As measured, ZrTiO4 (alloy, Pbcn) has a band gap of 3.65 eV (diffuse reflectance at room temperature). According to HSE03, ZrTiO4 [P21212] has a calculated minimum direct band gap of 3.963 eV.
According to PBEsol, the (10-10) surface plane of Ru2B3 [P6_3/mmc, hexagonal] (5.0 Å thick film) has a surface energy σ of 2.9 J/m².
At the PBE level, WPdSi [Pnma] shows an electronic DOS in a window of about ±0.4 eV centered on the Fermi energy of 0.522 states/eV per atom.
At the HSE06 level, ordered Ge1.5Si1.5N4 [C2, monoclinic] shows a calculated largest energy gap near the Fermi level of 4.558 eV and a calculated energy gap between occupied and unoccupied states of 4.558 eV.
According to PBEsol, a mercury atom occupying a gallium lattice site in ordered Ga0.5Al0.5N [Pmc2_1, orthorhombic] (1 out of 8) has a ΔE_sub of 5.2 eV.
According to SCAN, the (11-20) surface plane of ordered Sc0.75Al0.25N [R-3m, rhombohedral] (7.8 Å thick film) has a VBM depth below vacuum of 3.5 eV.
According to MACE-MPA-0 (machine-learned potential), ordered Mg0.5Cd0.5Cr2Se4 [F-43m, cubic] has an average volume per atom of 23 Å^3/atom.
According to PBEsol, a neutral vacant germanium site in beta-Ge3N4 [P6_3/m, hexagonal] (28-atom supercell) has an average nearest-neighbor outward relaxation at the defect site of 0.009 angstrom and a maximum atomic displacement in the host lattice of 0.262 angstrom.
According to PBE, a neutral native silicon interstitial in ScNbSi2 [Pmc2_1, orthorhombic] (32-atom supercell) has a maximum atomic displacement in the host lattice of 0.395 angstrom.
According to PBE, a neutral Si vacancy (next to 4 Si) in Si5C3 [P-43m] (32-atom cell, Si-rich) (remark: doubtful: it includes the strain energy of another functional's geometry) has a defect formation enthalpy ΔHf of 1.2 eV.
At the PBEsol level, the (100) surface plane of MoAs2 [I4/mmm, tetragonal] (8.4 Å thick film) shows a workfunction of 4.4 eV.
At the PBE level, a neutral S vacancy in a sheet of GaS (36-atom cell) shows a VBM depth below vacuum of 5.9 eV.